Formula  Symmetry  Case  Method  Remark  Workfunction [eV]  observed
CuAl₇  Cmmm, orthorhombic  (010) surface plane, 5.8 Å film  DFT-PBE  -  4.0  -
Na₂CdPb  F-43m, cubic  (110) surface plane, 5.3 Å film  DFT (LDA)  -  2.5  -
IrNiGe2  Pmn21  (100) surface, 5.4 Å film  DFT-PBE  -  4.6  -
InGaNSb  R3m, rhombohedral  (11-20) surface plane, 5.8 Å film  DFT (LDA)  doubtful  4.8  -
YCBr  -  sheet  revPBE  -  4.6  -
Li5In4  P-3m1  (11-20) surface, 9.4 Å film  DFT-r2SCAN  -  3.9  -
ScTaRu₂  Fm-3m, cubic  (110) surface plane, 11.1 Å film  DFT-PBE  -  4.2  -
NbWCN  P3m1, trigonal  (11-20) surface plane, 7.3 Å film  DFT-PBEsol  -  4.4  -
dhcp aluminium  P6₃/mmc, hexagonal  (0001) surface plane, 7.0 Å film  DFT-PBEsol  -  4.0  Al (phase not stated): work function 4.41 eV (one particular crystal face)
Pt2GeSi  P21/m  (010) surface, 7.3 Å film  revPBE  -  4.6  -
NbS₂ (niobium disulphide)  -  neutral vacant S site in a sheet, 36-atom cell  PW91  -  5.9  -
TiWTe₈  P422, tetragonal  (100) surface plane, 12.9 Å film  DFT-PBE  -  4.8  -
TiSnS₂Se₂  P2/m, monoclinic  two-dimensional structure, 1 layer  DFT (LDA)  -  6.0  -
orthorhombic dicalcium germanide  -  (010) surface plane, 7.2 Å film  DFT-PBEsol  -  3.3  -
FeTi2S4  C2/m  (001) surface, 15.0 Å film  DFT-PBE  doubtful  5.0  -
TiGe2  -  (001) film, about 11 Å thick  DFT-PBE  -  4.0  -
TiWSi₄  F222, orthorhombic  (110) surface plane, 6.1 Å film  optB88-vdW  -  4.5  -
1T-NbSe2  P-3m1  sheet, 2 layers  DFT (LDA)  -  5.3  NbSe2 (P63/mmc): work function 5.9 eV
Pd  Fm-3m  (111) surface, 6.7 Å film  DFT-PBEsol  -  5.4  work function 5.67 eV ((111) face, from a review of measurements)
Co2GaAs  P21  (100) surface, 9.3 Å film  DFT-PBE  -  4.4  -
FeCl₂ (iron(II) chloride)  R-3m, rhombohedral  two-dimensional structure, 2 layers  rev-vdW-DF2  -  5.7  -
WTe₂ (tungsten telluride)  -  substitutional In impurity at the W site in a sheet, 25% In  DFT-r2SCAN  -  4.6  -
TaWO4  Cmmm  (010) surface, 10.7 Å film  DFT-PBE  -  4.6  -
TiRuO4  Cmmm  (100) surface, 12.9 Å film  DFT-PBEsol  -  5.8  -